DFT results

A 2D form of Bi2Sb2Se3Te3 in Cm (3-layer-thick film) was studied in r2SCAN+D3(BJ)-ATM, where its cleavage energy equals 0.26 J/m². Within HSE06@PBE, the SnO2 (10-10) surface in P3121 (7.6 Å thin film) is found to have an ionization energy of 8.21 eV. Experimentally, SnO2 (rutile, P42/mnm) has an ionisation energy of 8.5 eV.